DFT results

| crystal | symmetry | case | experiment | functional | remark | result |
|---|---|---|---|---|---|---|
| 4H-silicon carbide | - | - | a = 3.08 Å (4H, may contain about 1 at% Al, X-ray diffraction) | r2SCAN meta-GGA | - | unit cell dimension a 3.078 Å; unit-cell parameter c 10.08 Å |
| NiCuAl4 | P3m1, #156 | Ge at the Al position (next to 3 Ni), 1 in 16 | - | r2SCAN meta-GGA | - | unit cell dimension a 2.762 Å; unit-cell parameter c 12.54 Å; average nearest-neighbor distance at the 3-coordinate dopant site 2.451 Å; per-atom volume change ΔV/V_0 0.196 % |
| HfTi3O8 | Pm, #6 | - | - | DFT (PBEsol) | - | unit cell dimension a 6.034 Å; unit-cell edge length b 3.789 Å; unit-cell parameter c 9.143 Å |
| Ge2SiC3 | Cm, #8 | - | - | r2SCAN meta-GGA | - | unit cell dimension a 10.52 Å; unit-cell edge length b 3.183 Å; unit-cell parameter c 4.637 Å |
| Re2C | P6_3/mmc, #194 | Ag at the Re position, 6.25% Ag | - | r2SCAN meta-GGA | - | unit cell dimension a 2.858 Å; unit-cell parameter c 9.908 Å; average nearest-neighbor distance at the 3-coordinate dopant site 2.310 Å; per-atom volume change ΔV/V_0 1.044 % |
| Ga3Al3PSb5 | P3m1, #156 | - | - | DFT-LDA | - | unit cell dimension a 4.240 Å; unit-cell parameter c 20.74 Å |
| CSn7 | P-43m, #215 | - | - | r2SCAN meta-GGA | - | unit cell dimension a 6.196 Å; crystallographic density D_x 5.886 g/cm^3; average distance from each atom to its closest neighbor 2.507 Å; mean interatomic distance between carbon and its 4 nearest neighbouring atoms 2.316 Å |
| magnesium antimonide (Mg3Sb2) | P-3m1, #164 | Cu at the Mg position (6-fold site), under -1.5% of biaxial strain in the (0001) plane, 1 in 27 | - | DFT (PBEsol) | - | unit cell dimension a 4.484 Å; unit-cell parameter c 7.225 Å; average nearest-neighbor distance at the 6-coordinate dopant site 2.694 Å; per-atom volume change ΔV/V_0 -0.043 % |
| CoNiCu2 | I-4m2, #119 | - | - | DFT (PBEsol) | - | unit cell dimension a 3.529 Å; unit-cell parameter c 6.968 Å |
| Sn2PbSi | Pmm2, #25 | In at the Pb position, 12.5% In | - | DFT (PBEsol) | - | unit cell dimension a 4.434 Å; unit-cell edge length b 4.476 Å; unit-cell parameter c 6.383 Å; average nearest-neighbor distance at the 4-coordinate dopant site 2.688 Å; per-atom volume change ΔV/V_0 -0.873 % |
| Au3Bi | Pmmn | - | - | DFT (PBE) | - | unit cell dimension a 4.647 Å; unit-cell edge length b 5.967 Å; unit-cell parameter c 6.164 Å; crystallographic density D_x 15.55 g/cm^3; average distance from each atom to its closest neighbor 2.922 Å; shortest interatomic distance 2.868 Å |
| NaInTe2 | I4/mcm | - | a = 8.33 Å | DFT (PBEsol) | - | unit cell dimension a 8.219 Å; unit-cell parameter c 7.124 Å; crystallographic density D_x 5.425 g/cm^3; average distance from each atom to its closest neighbor 2.987 Å; shortest interatomic distance 2.822 Å |
| sylvanite AuAgTe4 | - | S at the Te position (3-fold site), 1 in 16 | - | DFT (PBEsol) | doubtful: the reference from which the result counts may be unsound | unit cell dimension a 8.777 Å; unit-cell edge length b 4.372 Å; unit-cell parameter c 10.02 Å; per-atom volume change ΔV/V_0 0.094 % |
| 1T-hafnium diselenide | P-3m1, #164 | - | a = 3.75, c = 6.16 Å (X-ray diffraction) | PBE+D3(BJ) | - | unit cell dimension a 3.719 Å; unit-cell parameter c 6.086 Å |
| TaSSe | P3m1, #156 | I at the Se position (site 4 of 4), 1 in 12 | - | PBE+D3(BJ) | - | unit cell dimension a 3.368 Å; unit-cell parameter c 24.59 Å; average nearest-neighbor distance at the 3-coordinate dopant site 2.809 Å; per-atom volume change ΔV/V_0 1.545 % |
| Ti3N2O3 | Cm, #8 | Nb at the Ti position (site 5 of 6), 8.33% Nb | - | r2SCAN meta-GGA | - | unit cell dimension a 9.700 Å; unit-cell edge length b 3.852 Å; unit-cell parameter c 9.898 Å; average nearest-neighbor distance at the 6-coordinate dopant site 2.034 Å; per-atom volume change ΔV/V_0 1.041 % |
| TiCo7Al6 | P4/mmm, #123 | - | - | DFT (PBE) | - | unit cell dimension a 2.887 Å; unit-cell parameter c 19.89 Å |
| nickel monoaluminide (NiAl) | R-3m, #166 | Ge at the Al position, 1 in 16 | - | DFT (PBE) | - | unit cell dimension a 2.735 Å; unit-cell parameter c 11.70 Å; average nearest-neighbor distance at the 12-coordinate dopant site 2.624 Å; per-atom volume change ΔV/V_0 0.126 % |
| Ta5TiC6 | Cmmm, #65 | Ge at the C position (site 1 of 4), 16.7% Ge | - | DFT (PBEsol) | - | unit cell dimension a 4.369 Å; unit-cell edge length b 17.08 Å; unit-cell parameter c 4.372 Å; average nearest-neighbor distance at the 6-coordinate dopant site 2.786 Å; per-atom volume change ΔV/V_0 25.69 % |
| MgVF5 | C2/c, #15 | - | - | r2SCAN meta-GGA | - | unit cell dimension a 8.476 Å; unit-cell edge length b 6.090 Å; unit-cell parameter c 7.393 Å; crystallographic density D_x 3.309 g/cm^3; average distance from each atom to its closest neighbor 1.920 Å; conventional unit cell angle β 116.4 degrees |
| ZrSeTe | P3m1, #156 | - | - | PBE+D3(BJ) | - | unit cell dimension a 3.801 Å; unit-cell parameter c 6.345 Å; crystallographic density D_x 6.230 g/cm^3; average distance from each atom to its closest neighbor 2.750 Å; mean layer spacing 6.345 Å |
| MoRu2Al | Fm-3m | In substituting for Al, 1 in 8 | - | r2SCAN meta-GGA | - | unit cell dimension a 6.112 Å; average nearest-neighbor distance at the 8-coordinate dopant site 2.714 Å; per-atom volume change ΔV/V_0 1.401 % |
| Pb2TiSnO6 | P4mm, #99 | In at the Sn position, 1 in 4 | - | DFT (PBE) | - | unit cell dimension a 3.879 Å; unit-cell parameter c 9.912 Å; average nearest-neighbor distance at the 5-coordinate dopant site 2.141 Å; per-atom volume change ΔV/V_0 1.298 % |
| InAl3O6 | R3 | Ge substituting for Al (site 1 of 3), 1 in 12 | - | DFT (PBEsol) | - | unit cell dimension a 4.995 Å; unit-cell parameter c 13.36 Å; average nearest-neighbor distance at the 6-coordinate dopant site 1.929 Å; per-atom volume change ΔV/V_0 1.624 % |
| Fe4Co | I4/m, #87 | - | - | DFT (PBEsol) | - | unit cell dimension a 6.270 Å; unit-cell parameter c 2.797 Å; crystallographic density D_x 8.527 g/cm^3; average distance from each atom to its closest neighbor 2.421 Å; shortest interatomic distance 2.421 Å |
| YScGaN3 | Imm2, #44 | - | - | DFT (PBEsol) | - | unit cell dimension a 3.196 Å; unit-cell edge length b 4.662 Å; unit-cell parameter c 9.494 Å; crystallographic density D_x 5.765 g/cm^3; average distance from each atom to its closest neighbor 2.193 Å; mean interatomic distance between gallium and its 6 nearest neighbouring atoms 2.242 Å |
| half-Heusler ScPtSb | - | - | a = 6.312 Å (powder) | r2SCAN meta-GGA | - | unit cell dimension a 6.352 Å |
| HfZr3O8 | Pmm2 | - | - | DFT-LDA | - | unit cell dimension a 3.554 Å; unit-cell edge length b 7.107 Å; unit-cell parameter c 5.104 Å |
| orthorhombic arsenic | - | - | a = 3.64, b = 11.09, c = 4.46 Å (orthorhombic black-phosphorus type, X-ray diffraction, on the paper's own axes), density = 5.577 g/cm³ (arsenolamprite, X-ray density) | PBE+D3(BJ) | - | unit cell dimension a 3.744 Å; unit-cell edge length b 10.82 Å; unit-cell parameter c 4.292 Å; crystallographic density D_x 5.724 g/cm^3; average distance from each atom to its closest neighbor 2.484 Å; mean layer spacing 5.410 Å |
| M'-yttrium tantalate | P2/c, #13 | W at the Ta position, 1 in 4 | - | DFT (PBEsol) | - | unit cell dimension a 5.106 Å; unit-cell edge length b 5.430 Å; unit-cell parameter c 5.275 Å; average nearest-neighbor distance at the 6-coordinate dopant site 2.005 Å; per-atom volume change ΔV/V_0 -0.093 % |
| In2Ga3As3Sb2 | P1, #1 | - | - | r2SCAN meta-GGA | - | unit cell dimension a 4.264 Å; unit-cell edge length b 4.264 Å; unit-cell parameter c 17.69 Å |
| LiRh | P-6m2, #187 | - | a = 2.649, c = 4.359 Å (LiRh type) | DFT (PBEsol) | - | unit cell dimension a 2.625 Å; unit-cell parameter c 4.326 Å |